HgZnS2 [#186], +2.4% uniaxial strain along [11-20] by Stillinger-Weber (force field) → cell volume per atom 22.5 A^3/atom
Pb2SrTi3O9 [#65], at 4 GPa by DFT-PBE → cell volume per atom 12.1 A^3/atom
C15 CaAl2 by WC (remark: doubtful) → average DOS within approximately ±0.2 eV of the Fermi level 0.510 states/eV per atom
Cu4In3Sn [#25], -2.4% uniaxial strain along [001] by DFT (r2SCAN) → lattice parameter along the a axis 3.526 Å, lattice constant b 4.166 Å, c lattice constant 9.573 Å, mass per unit volume 8.470 g cm⁻³, nearest-neighbor distance averaged over all atoms 2.595 Å, minimum first-shell distance around Sn 2.668 Å
alpha′-Ag3In [Pm-3m], +3% uniaxial strain along [001] by MACE-MPA-0 (machine-learned potential) → cell volume per atom 19.1 A^3/atom [expt.: unstrained Ag3In (Pm-3m): volume 17.79 Å³/atom (diffraction)]
BaSrPt2O6 [#187], at 5 GPa by DFT (r2SCAN) → volume change -4.959 %
TiSSe [#156], on the lattice of HfSSe by optB88-vdW → bulk modulus B 19 GPa
γ-GaSe [R3m] by rev-vdW-DF2 → m_e* 0.10 m₀ [expt.: GaSe (phase not stated): electron mass 1.6 m_e (along c)]
rock-salt TaC [Fm-3m] by DFT (r2SCAN) → formation enthalpy -0.73 eV per atom [expt.: formation enthalpy -144.8 kJ/mol (rock-salt, 298 K)]
Cu2ClBr [#156] by DFT-PBE → lattice parameter along the a axis 3.943 Å, c lattice constant 19.52 Å, mass per unit volume 4.595 g cm⁻³, nearest-neighbor distance averaged over all atoms 2.391 Å
CaSc2SnO6 [#148] by SevenNet-l3i5 (machine-learned potential) → formation enthalpy -2.81 eV per atom
strontium titanate [#38], at 3 GPa by DFT-PBEsol → cell volume per atom 11.6 A^3/atom [expt.: SrTiO3 (Pm-3m) at ambient pressure: volume 11.85 Å³/atom (diffraction)]
GaY2H9 [P-3m1] by revPBE → m_e* 0.90 m₀
In4PAs3 [#115] by DFT-PBEsol → mass per unit volume 5.391 g cm⁻³, nearest-neighbor distance averaged over all atoms 2.607 Å, lattice parameter along the a axis 4.270 Å, c lattice constant 12.08 Å, mean distance d_avg of the 4 nearest atoms from the In site 2.615 Å
Hf3ZrO8 [#38], on the lattice of Hf3TiO8 by DFT (r2SCAN) → theoretical direct band gap 5.140 eV
Sr3ReH7 [#194], +3% uniaxial strain along [0001] by GLLB-SC → hole eff. mass (directional harmonic avg.) 2.799 m₀
HfTi3Si4 [#6], +1% biaxial strain in the (001) plane by DFT (r2SCAN) → average DOS within approximately ±0.2 eV of the Fermi level 0.268 states/eV per atom, energy difference ΔE with respect to the unstrained lattice 2.660 meV atom⁻¹, average of the two in-plane principal stresses (tension taken as positive) 2.930 GPa
GaAl3O6 [R3], on the lattice of ScAl3O6 by DFT-PBEsol (remark: without LO-TO splitting) → top zone-centre optical mode 674 1/cm
Ni2TeSe2O8 [#15] by DFT (r2SCAN) → largest on-site spin moment 1.690 μB
Cu2MnSnTe4 [I-42m] by DFT-PBE → magnetic moment 0.57 μ_B/atom
Hf3Se5Te [#156] by PBE+D3(BJ) (remark: doubtful) → average DOS within approximately ±0.2 eV of the Fermi level 0.140 states/eV per atom
WMoS4, sheet, +3% uniaxial strain in its plane, at right angles to a shortest lattice vector by hybrid DFT (HSE06) → theoretical direct band gap 2.200 eV
CFTS [#42], +1.12% shear strain between [010] and [100] by MACE-MPA-0 (machine-learned potential) → energy difference ΔE with respect to the unstrained lattice 0.111 meV atom⁻¹, tangential stress 0.157 GPa
In3GaO6 [#146], -1.2% biaxial strain in the (11-20) plane by PET-MAD-S 1.6 (machine-learned potential) → cell volume per atom 11.7 A^3/atom